DFT results

Crystal; Space group; Case; Theory; V/N [A^3/atom]; expt.
K₂PtP₂; Cmcm; -; optPBE-vdW; 26.9; -
zinc-blende CdSe; F4̄3m; -0.8% uniaxial strain along [111]; AM05; 28.6; unstrained CdSe (P63mc): volume = 28.05 Å³/atom (diffraction)
NbCd3; Pm-3m; -; DFT-r2SCAN; 19.5; volume = 18.72 Å³/atom (diffraction)
MoCuZn₂; P4/mmm; -; PET-OMAD-S (machine-learned potential); 13.3; -
Ta₄NbW; C2/m; -0.8% biaxial strain in the (010) plane; DFT-r2SCAN; 17.5; -
AlIn₃P₂AsSb; P1; -1% uniaxial strain along [010]; MACE-MPA-0+D3(BJ) (machine-learned potential); 26.7; -
LiHg2AlSe4; I-4; -; DFT (LDA); 24.7; -
Li3PSSe3; Cm; -; optB88-vdW; 22.5; -
CaAg₂GeS₄; I222; +0.75% uniaxial strain along [100]; DFT-PBEsol; 21.0; -
Mg2SrBr6; P-62m; -; PET-MAD-S 1.6 (machine-learned potential); 27.3; -
Cs₅AgCl₄; I4/mmm; +0.8% uniaxial strain along [001]; DFT-PBEsol; 42.8; -
Mg₂CdTe₃; Cmc2₁; -; r2SCAN+D3(BJ)-ATM; 33.8; -